First-principles data

At the DFT-PBE level, Ga2AlAs2Sb (I-4m2) shows a bulk modulus of 58 GPa.

At the AM05 level, SeS3 (#229) shows a bulk modulus of 89 GPa.

At the SevenNet-l3i5 (machine-learned potential) level, BaSr3F4Cl4 (#107) shows a bulk modulus of 44 GPa.

At the SevenNet-0 (machine-learned potential) level, LaScBiAlO6 (#146) shows a bulk modulus of 124 GPa.

At the DFT-PBEsol level, Ga3B3As5N (#157) shows a bulk modulus of 109 GPa.

At the DFT-PBE level, KH2P (#11) shows a bulk modulus of 11 GPa.

According to PET-MAD-S 1.6 (machine-learned potential), K4Se3S3 (P1) has a bulk modulus of 17 GPa.

According to PBE+D3(BJ), InNbP2Br2 (Pm) has a bulk modulus of 25 GPa.

According to SevenNet-0 (machine-learned potential), Zn2HfSnO6 (#146) has a bulk modulus of 173 GPa.

According to DFT-PBE, InGaSb2 (#156) has a bulk modulus of 40 GPa.

According to DFT-PBE, MgZn4O5 (#160) has a bulk modulus of 126 GPa.

According to DFT-PBEsol, Al2InGa3As2N4 (#1) has a bulk modulus of 130 GPa.

According to PW91, cubic perovskite CaSnO3 (Pm-3m) has a bulk modulus of 152 GPa. Measurements on CaSnO3 (Pnma) find a bulk modulus of 163 GPa (high-pressure diffraction).

According to MACE-MPA-0+D3(BJ) (machine-learned potential), MgCdCl4 (#12) has a bulk modulus of 25 GPa.

At the MACE-MPA-0 (machine-learned potential) level, Cr2TaNbO8 (#44) shows a bulk modulus of 208 GPa. When Cr2TaNbO8 (alloy, P42/mnm) is measured, the bulk modulus is 175 GPa (impulse excitation).

At the DFT-PBE level, CsCl-type RuAl shows a bulk modulus of 204 GPa. Experiment gives it a bulk modulus of 208 GPa.

According to DFT-PBE, MnCdV2O7 (C2) has a bulk modulus of 81 GPa.

According to PET-MAD-S 1.6+D3(BJ) (machine-learned potential), Sc5In3N8 (#35) has a bulk modulus of 201 GPa.

At the PET-OMat-S (machine-learned potential) level, SnSiGe2 (#115) shows a bulk modulus of 55 GPa.

At the SevenNet-l3i5 (machine-learned potential) level, Mg3ZnSe4 (#221) shows a bulk modulus of 67 GPa.

At the PET-OMAD-S+D3(BJ) (machine-learned potential) level, HgZnS2 (#3) shows a bulk modulus of 76 GPa.

According to DFT-PBEsol, Al6Sb2PAs3 (#157) has a bulk modulus of 67 GPa.

At the PET-OMat-S (machine-learned potential) level, WGeSi (Cm) shows a bulk modulus of 189 GPa.

According to MACE-MPA-0+D3(BJ) (machine-learned potential), TiVP4O14 (#1) has a bulk modulus of 55 GPa.

According to GFN1-xTB (tight binding), AlGa5P3As3 (#8) has a bulk modulus of 63 GPa.

According to PET-OMAD-S (machine-learned potential), SnPb5C2Ge4 (#5) has a bulk modulus of 51 GPa.

At the DFT-PBEsol level, Si3Ge2C3 (#42) shows a bulk modulus of 157 GPa.

According to DFT-PBEsol, PtCuAl4 (#123) has a bulk modulus of 118 GPa.

According to Stillinger-Weber (force field), Cd6S3Te2Se (#157) has a bulk modulus of 52 GPa.

According to DFT-PBEsol, Ge2TiSiN4O2 (#1) has a bulk modulus of 90 GPa.

At the DFT-PBEsol level, LaPd2Zn (#194) shows a bulk modulus of 96 GPa.

According to DFT-PBEsol, In2GaAlO6 (#146) has a bulk modulus of 179 GPa.